compound	space group	case	method	remark	result	observed
ordered AuAl0.5Ga0.5SeTe	-	two-dimensional (2D) nanosheet, lattice fixed to that of In2AlGaSe2Te2	PBE+D3(BJ)	-	D(E) averaged from about 0.2 eV below to about 0.2 eV above E_F 0.479 states/eV per atom	-
ordered Hf0.75Zr0.25O2	No. 10	-	HSE06@PBE	-	calculated band gap E_g 5.71 eV	-
ordered In0.5Ga0.5Se	No. 160	-	SevenNet-0+D3(BJ) (machine-learned potential)	without LO-TO splitting	maximum zone-center phonon frequency (no LO-TO splitting) 254 cm⁻¹	-
Ti2NbVN4	C2/m	+1.6% biaxial strain in the (100) plane	DFT-PBE	-	D(E) averaged from about 0.2 eV below to about 0.2 eV above E_F 0.478 states/eV per atom	-
Cs2Se	P63/mmc	at 2 GPa	DFT-r2SCAN	-	calculated band gap E_g 2.69 eV	-
ordered Sn0.5Si0.5C	No. 186	-1% uniaxial deformation along [0001]	DFT (LDA)	doubtful: it includes the strain energy of another functional's geometry	total energy per atom referenced to zero strain -2.905 meV/atom	-
ordered Zr0.5Ti0.5NCl	No. 25	-	PET-OMAD-S+D3(BJ) (machine-learned potential)	-	volume per atom 17.0 Å³ per atom	-
Cs2PdC2	P-3m1	-	DFT-PBE	without LO-TO splitting	maximum zone-center phonon frequency (no LO-TO splitting) 1814 cm⁻¹	highest zone-centre phonon = 1841 cm⁻¹ (powder, Raman)
Ga2AlP3	No. 156	+2% uniaxial deformation along [0001]	DFT-PBEsol	-	calculated band gap E_g 1.37 eV	-
ScYO3	R3c	-0.75% uniaxial strain along [0001]	mBJ	doubtful	electron effective mass m* 2.34 m0	-
Ti3Nb2Cu5	No. 156	-	PET-OMat-S (machine-learned potential)	-	volume per atom 15.0 Å³ per atom	-
Cr2FeRuN	No. 123	+2% biaxial strain parallel to (110)	DFT-PBEsol	-	length of lattice vector a 3.780 Å; unit-cell parameter c 3.733 Å; ρ 8.566 g/cm3; mean nearest-neighbor separation 2.028 Å; min. N–1NN distance 1.866 Å; longest center-to-vertex distance in the N coordination polyhedron 1.890 Å	-
SnSi2Ge3	No. 119	+1% biaxial strain parallel to (001)	GFN1-xTB (tight binding)	-	total energy per atom referenced to zero strain 1.463 meV/atom; mean in-plane stress (negative in compression) 0.944 GPa	-
half-Heusler yttrium palladium bismuthide	-	-	DFT-PBE	without LO-TO splitting	maximum zone-center phonon frequency (no LO-TO splitting) 152 cm⁻¹	-
BeHg2Mg2Te5	No. 160	-	DFT-PBE	-	calculated band gap E_g 0.23 eV	-
Au4C3	No. 166	at 2.5 GPa	DFT-PBE	-	D(E) averaged from about 0.2 eV below to about 0.2 eV above E_F 0.424 states/eV per atom	-